Calculated properties

formula  symmetry  system  measured  functional  remark  result
InGaAlN3  P3m1  -1.5% biaxial strain in the (0001) plane  -  DFT-PBE  -  energy relative to the unstrained structure 6.692 meV/atom; average in-plane stress (tensile positive) -5.273 GPa
zirconium(IV) oxide (ZrO2)  Pbcn, no. 60  -  -  DFT (LDA)  -  electron band mass 1.37 m₀
B2NP  R3m, no. 160  -  -  PET-OMat-S (machine-learned potential)  without LO-TO splitting  highest-frequency Γ mode without LO–TO splitting 986 cm-1
WCoSr2S6  Fm-3m, no. 225  P = 2 GPa  -  rVV10  -  magnetization M 0.11 μ_B/atom
TaHfN  Pm, no. 6  -  -  SCAN  doubtful: it includes the strain energy of another functional's geometry  E_f -1.17 eV per atom
Pd2Mn  Pnma, no. 62  +1% (001) biaxial strain  -  MACE-MPA-0 (machine-learned potential)  -  mean atomic volume 15.5 Å³ per atom
stannic sulfide (SnS2)  -  2D sheet  -  DFT-PBEsol  -  calculated band-gap energy 1.54 eV
VTiGe2Si2  F222, no. 22  +1.6% [100] uniaxial strain  -  DFT (LDA)  -  density of states within about 0.2 eV of the Fermi energy 0.380 states/eV per atom
orthorhombic barium metatitanate  -  -2.4% (001) biaxial strain  unstrained BaTiO3 (P4mm): electronic permittivity 5.8 (square of refractive index); unstrained BaTiO3 (orthorhombic, Amm2): refractive index 2.395 (at 589 nm, least principal value)  DFT-PBEsol  -  lowest zone-center optical phonon frequency (negative if imaginary) 170.1 cm-1; average electronic part of the relative permittivity 6.062; orientationally averaged refractive index in the long-wavelength limit 2.462
TaBiCs4Cl12  R-3m, no. 166  +1% (0001) biaxial strain  -  PBE0@PBE  -  calculated band-gap energy 3.09 eV
W2HfS3Se3  -  2D sheet, +0.5% in-plane biaxial strain  -  DFT-PBE  -  EA 5.32 eV
TiCuPt  F-43m, no. 216  -  -  DFT-PBEsol  -  magnetization M 0.29 μ_B/atom
TiSiC2  P63mc  -  -  DFT-PBE  -  theoretical density 3.506 g/cm³; mean nearest-neighbor separation 1.940 Å; unit-cell edge length a 3.193 Å; cell length c 10.72 Å; mean Ti-site bond distance (CN = 4) 2.026 Å
cubic LaAlO3  Pm-3m  +2% biaxial strain in the (111) plane, other dimensions held  -  PET-OMat-S (machine-learned potential)  without LO-TO splitting  highest-frequency Γ mode without LO–TO splitting 601 cm-1
Mn2Fe3Ni7  Fmmm  +1% biaxial strain in the (001) plane, other dimensions held  -  MACE-MPA-0 (machine-learned potential)  -  energy relative to the unstrained structure 3.101 meV/atom; average in-plane stress (tensile positive) 4.257 GPa
MoW  Pmmm, no. 47  -  -  MACE-MPA-0 (machine-learned potential)  -  mean atomic volume 15.8 Å³ per atom
TcLiAgCl6  R3, no. 146  -  -  rVV10  -  theoretical density 3.557 g/cm³; mean nearest-neighbor separation 2.416 Å; unit-cell edge length a 6.294 Å; cell length c 17.37 Å; mean Li-site bond distance (CN = 3) 2.503 Å
SnRb2BrClI4  I4mm, no. 107  using the Cs2SnBrClI4 cell parameters  -  r2SCAN+D3(BJ)  doubtful  hole effective mass (harmonic mean over directions) 0.808 m₀
Ni3PdGe2Si2  Pm, no. 6  +1.6% (100) biaxial strain  -  DFT-r2SCAN  -  density of states within about 0.2 eV of the Fermi energy 0.281 states/eV per atom
CrPS4  C2/m  spins ferromagnetic  CrPS4 (C2/m): ordered moment 2.8 μB (for Cr, give or take 0.1, at 3 K, by neutron diffraction, on a powder)  optB88-vdW  -  maximum atom-resolved spin moment 2.950 μB
Ni3Ta  Pmmn, no. 59  -3.6% [001] uniaxial strain, lateral dimensions fixed  -  EAM (force field)  -  energy relative to the unstrained structure 15.71 meV/atom; uniaxial normal stress (compression negative) -12.44 GPa
Y2Sc3N5  I4/mmm  -  -  PET-OMat-S (machine-learned potential)  -  mean atomic volume 12.9 Å³ per atom
Mg2Ti3O8  P63mc  -  -  r2SCAN+rVV10  -  electron band mass 2.25 m₀
SiPb  P63/mmc  -  -  DFT-r2SCAN  doubtful  mean Fermi velocity ⟨vF⟩ 10.27 10⁵ m/s